First-principles data

With RPBE, we obtain for beta-carborundum (uniaxially strained by +1.2% along [001]) (remark: without LO-TO splitting) an ω_max(Γ) of 764 1/cm. Experimentally, unstrained SiC (3C (zinc blende), F-43m) has a highest zone-centre phonon of 797.5 cm⁻¹ (292 K, FTIR reflectance).
Calculations on fluorite CdF2 [Fm-3m] with DFT-PBEsol (remark: without LO-TO splitting) yield an ω_max(Γ) of 304 1/cm. Experiment gives CdF2 (Fm-3m) a highest zone-centre phonon of 315 cm⁻¹ (300 K, Raman scattering).
Calculations on hcp Ag [P63/mmc] (+0.75% biaxial strain in the (0001) plane) with EAM (force field) (remark: without LO-TO splitting) yield an ω_max(Γ) of 172 1/cm.
With GFN1-xTB (tight binding), we obtain for Ag₃AuCl₄ (silver gold chloride) [P4̄3m] (remark: without LO-TO splitting) an ω_max(Γ) of 231 1/cm.
Calculations on 2H-copper indium oxide (under +2.4% shear between [112̄0] and [0001]) with DFT-r2SCAN (remark: without LO-TO splitting) yield an ω_max(Γ) of 723 1/cm. When unstrained CuInO2 (3-layer polytype, R-3m) is measured, the highest zone-centre phonon is 678 cm⁻¹ (powder, Raman).
With PET-OMAD-S (machine-learned potential), we obtain for intermetallic PtAgRu₃ [R3m] (remark: without LO-TO splitting) an ω_max(Γ) of 266 1/cm.
With EAM (force field), we obtain for Fe2CoNi2 [I4mm] (remark: doubtful: it relaxed to a cell whose proportions differ from the given one's by over 8%; without LO-TO splitting) an ω_max(Γ) of 276 1/cm.
Calculations on cubic Laves phase lanthanum dialuminide with DFT-PBEsol (remark: without LO-TO splitting) yield an ω_max(Γ) of 327 1/cm.
With DFT-PBEsol, we obtain for ordered Sc₀.₇₅Al₀.₂₅N [Cmmm] (-0.8% isotropic strain within the (001) plane) (remark: without LO-TO splitting) an ω_max(Γ) of 702 1/cm.
Calculations on ordered Ru₂Si₀.₂₅Ge₀.₇₅ [P6̄m2] with SevenNet-0 (machine-learned potential) (remark: without LO-TO splitting) yield an ω_max(Γ) of 307 1/cm.
With SevenNet-l3i5+D3(BJ) (machine-learned potential), we obtain for ZnSnO₂ (zinc tin oxide) [I4mm] (remark: without LO-TO splitting) an ω_max(Γ) of 465 1/cm.
With rVV10, we obtain for TaNbS4 [P-6m2] (+1.6% biaxial strain in the (0001) plane) (remark: without LO-TO splitting) an ω_max(Γ) of 375 1/cm.
Calculations on Cu2ScGaO4 [P-3m1] (at 3 GPa) with MACE-MPA-0 (machine-learned potential) (remark: without LO-TO splitting) yield an ω_max(Γ) of 699 1/cm.
With EAM (force field), we obtain for CoCuAl2 [P4/mmm] (remark: without LO-TO splitting) an ω_max(Γ) of 332 1/cm.
Calculations on cubic molybdenum monocarbide [Fm3̄m] with PET-MAD-S 1.6 (machine-learned potential) (remark: without LO-TO splitting) yield an ω_max(Γ) of 342 1/cm.
Calculations on CdI2-type stannic selenide with DFT (LDA) (remark: without LO-TO splitting) yield an ω_max(Γ) of 245 1/cm.